At the r2SCAN+D3(BJ) level, zinc-blende BP (F-43m) shows a V/N of 11 Å3/atom. As measured, it has a volume of 11.77 Å³/atom (diffraction). According to GGA-PBE, Pb5STe4 (I4/mmm) ((001) biaxial strain, ε = -1.5%) has a V/N of 33 Å3/atom. According to PBE+U, EuNdB12 (Fm-3m) has a V/N of 10 Å3/atom. At the MACE-MPA-0 (machine-learned potential) level, Mg2Ni (I4/mcm) (at a pressure of 20 GPa) shows a V/N of 14 Å3/atom. In the lab, Mg2Ni (P6222) at ambient pressure shows a volume of 17.25 Å³/atom (diffraction). According to GGA-PBE, Hf4Zr3C3N4 (I4mm) (+2% uniaxial strain along [100]) has a V/N of 12 Å3/atom. According to r²SCAN, ZrTiMo2Si4 (Pmm2) has a V/N of 16 Å3/atom. According to GGA-PBEsol, Pr2CdTiO6 (Fm-3m) has a V/N of 13 Å3/atom. According to GGA-PBEsol, L12 MnPd3 (Pm-3m) has a V/N of 14 Å3/atom. When MnPd3 (I4/mmm) is measured, the volume is 14.83 Å³/atom (diffraction). According to GGA-PBEsol, thortveitite-type Y2Si2O7 ((100) biaxial strain, ε = -2%) has a V/N of 13 Å3/atom. When unstrained Y2Si2O7 (C2/m) is measured, the volume is 12.91 Å³/atom (100 K, diffraction). At the PET-OMat-S+D3(BJ) (machine-learned potential) level, alpha-Ga4GeO8 (C2/m) shows a V/N of 11 Å3/atom. Measurements on it find a volume of 10.84 Å³/atom (diffraction). At the GGA-PBE level, Li3Te4NbO12 (P1) shows a V/N of 15 Å3/atom. At the PET-OMat-S (machine-learned potential) level, 2H-GaSb shows a V/N of 30 Å3/atom. At the CHGNet 0.3.0 (machine-learned potential) level, MgCdZn2S4 (P3m1) shows a V/N of 22 Å3/atom. At the PBE+D3(BJ) level, Cu2InAlS4 (I-4) (-2% biaxial strain in the (001) plane) shows a V/N of 19 Å3/atom. At the PBE+D3(BJ) level, WMo2ReS8 (Imm2) ((010) biaxial strain, ε = +0.8%) shows a V/N of 17 Å3/atom. According to PET-OMat-S (machine-learned potential), Mn3Pd (Pmm2) has a V/N of 12 Å3/atom. According to GGA-PBE, HfZrSi2 (P2_1/m) has a V/N of 17 Å3/atom. According to PET-OMat-S (machine-learned potential), La3TiAl2O9 (P4/mmm) (+1% [110] uniaxial strain) has a V/N of 12 Å3/atom. At the BLYP level, BBr3 (P6_3/m) (remark: doubtful: it relaxed to a cell whose proportions differ from the given one's by over 8%) shows a V/N of 40 Å3/atom. When it is measured, the volume is 30.65 Å³/atom (diffraction). At the GGA-PBEsol level, Zn5SSe4 (I-4m2) shows a V/N of 22 Å3/atom. At the GGA-PBE level, BaHI (P4/nmm) shows a V/N of 30 Å3/atom. When it is measured, the volume is 28.73 Å³/atom (diffraction). At the PET-OMAD-S (machine-learned potential) level, NbP (I4_1md) (-0.8% [110] uniaxial strain) shows a V/N of 16 Å3/atom. According to rVV10, CdGe2SnO5 (P3m1) has a V/N of 15 Å3/atom. At the PET-OMat-S (machine-learned potential) level, A15 Nb3Pt (Pm-3n) shows a V/N of 18 Å3/atom. In experiments on it, the volume is 17.16 Å³/atom (diffraction). According to PET-OMAD-S (machine-learned potential), Au2ZnSnSe4 (C2) has a V/N of 25 Å3/atom. At the PET-OMat-S (machine-learned potential) level, CuAu-ordered GaAlN2 shows a V/N of 11 Å3/atom. According to r²SCAN, Hf3CN2 (C2/m) (C2/m ordered phase, 44% dissimilar pairs) has a V/N of 12 Å3/atom. At the GGA-PBE level, YNi4Ge2 (P4_2/mnm) shows a V/N of 14 Å3/atom. According to PET-MAD-S 1.6+D3(BJ) (machine-learned potential), YGaAlN3 (Cm) (+0.75% [001] uniaxial strain) has a V/N of 13 Å3/atom. At the MACE-MPA-0 (machine-learned potential) level, GeSiO4 (I-4) shows a V/N of 16 Å3/atom. At the GGA-PBEsol level, Ga4P3As (Pm) shows a V/N of 21 Å3/atom. At the SevenNet-l3i5+D3(BJ) (machine-learned potential) level, W2Mo2S7Se (P3m1) ((0001) biaxial strain, ε = -1%) shows a V/N of 17 Å3/atom.